Simulation summary

1. cubic AuSr2Sb in Fm-3m: r²SCAN+rVV10 V/N 30.1 Å³/atom
2. thortveitite-type magnesium pyroarsenate: DFT-r2SCAN V/N 11.8 Å³/atom; vs experiment: volume = 11.77 Å³/atom (diffraction)
3. alpha-lithium boron nitride: DFT-HSE06 V/N 9.2 Å³/atom; vs experiment: volume = 9.45 Å³/atom (diffraction)
4. cubic GaFeCo2 in Fm-3m: DFT-r2SCAN V/N 11.4 Å³/atom; vs experiment: volume = 11.80 Å³/atom (diffraction)
5. Zr4BN in I-4m2: DFT-r2SCAN V/N 17.5 Å³/atom
6. orthorhombic MnK2Se2 in Ibam: r²SCAN+rVV10 V/N 29.3 Å³/atom; vs experiment: volume = 30.44 Å³/atom (diffraction)
7. orthorhombic PtLa4Te3 in Cmmm: DFT-r2SCAN V/N 33.1 Å³/atom
8. tetragonal Mn2Cd3Te5 in I-4m2: DFT-r2SCAN V/N 33.6 Å³/atom
9. rhombohedral IrIn6O12 in R-3: DFT-r2SCAN V/N 12.2 Å³/atom
10. tetragonal Al2TeS2 in I4_1md: r²SCAN+rVV10 V/N 25.2 Å³/atom
11. SrCa2AlN3 in P21/c: DFT-r2SCAN V/N 15.3 Å³/atom
12. monoclinic V4CrLi3O8 in C2/m: r²SCAN+U V/N 9.1 Å³/atom
13. Ba2YReO6 in Fm-3m: DFT-r2SCAN V/N 14.7 Å³/atom; vs experiment: Ba2YReO6 (P21/c): volume = 14.68 Å³/atom (diffraction)
14. SrMo2O2(P2O7)2 in P21/c: DFT-r2SCAN V/N 12.8 Å³/atom
15. Bi2MnScO6 in C2/c: r²SCAN+U V/N 13.1 Å³/atom
16. cubic Tl7Dy in Fm-3m: DFT-r2SCAN V/N 28.1 Å³/atom